- Y-Co-Al compound YCo<sub>2</sub>Al in Pmma: DFT-r2SCAN average volume per atom 16.8 Å³/atom
- TaS<sub>3</sub> (tantalum sulfide) in P2<sub>1</sub>/m: r2SCAN+rVV10 average volume per atom 19.9 Å³/atom; vs experimental value: TaS3 (C2/m): volume = 19.46 Å³/atom (293 K, diffraction)
- In3AlAs4 in P-43m: DFT-HSE06 average volume per atom 26.9 Å³/atom
- V<sub>4</sub>AlC<sub>3</sub> MAX phase: DFT-r2SCAN average volume per atom 10.4 Å³/atom
- Cs<sub>2</sub>Ni(CN)<sub>4</sub> in C2/m: DFT-r2SCAN average volume per atom 23.3 Å³/atom
- Mg<sub>2</sub>SiO<sub>4</sub> in R-3: DFT-HSE06 average volume per atom 12.5 Å³/atom; vs experimental value: Mg2SiO4 (Pnma): volume = 10.37 Å³/atom (diffraction)
- rock-salt RbF in Fm-3m: r2SCAN+rVV10 average volume per atom 21.8 Å³/atom; vs experimental value: volume = 22.43 Å³/atom (diffraction)
- Rb<sub>4</sub>ScHf<sub>2</sub>SnSbO<sub>12</sub> in P3m1: DFT-PBEsol average volume per atom 14.0 Å³/atom
- TiCr<sub>2</sub>B<sub>4</sub> (titanium chromium boride) in Immm, spin polarisation off: DFT-r2SCAN average volume per atom 8.3 Å³/atom
- CsSc<sub>3</sub>S<sub>5</sub> (cesium scandium sulfide) in P2<sub>1</sub>/m: r2SCAN+rVV10 average volume per atom 23.6 Å³/atom
- layered perovskite Sr<sub>2</sub>TiO<sub>4</sub>: r2SCAN+rVV10 average volume per atom 13.5 Å³/atom; vs experimental value: volume = 13.58 Å³/atom (diffraction)
- Y<sub>2</sub>Pd<sub>8</sub>Si<sub>3</sub>As<sub>2</sub> in Cmce: DFT-r2SCAN average volume per atom 17.0 Å³/atom
- Hf2BTe2 in P-3m1, no spin: r2SCAN+rVV10 average volume per atom 22.4 Å³/atom
- ordered Cs<sub>0.5</sub>Na<sub>0.5</sub>Zr<sub>3</sub>CoP<sub>2</sub>S<sub>2</sub> in R-3m: DFT-r2SCAN average volume per atom 19.0 Å³/atom
- CaY<sub>6</sub>Mn<sub>5</sub>O<sub>18</sub> (calcium yttrium manganese oxide) in P1: r2SCAN+U average volume per atom 11.6 Å³/atom
- CaLa<sub>2</sub>Te<sub>4</sub> (calcium lanthanum telluride) in R-3m: r2SCAN+rVV10 average volume per atom 37.5 Å³/atom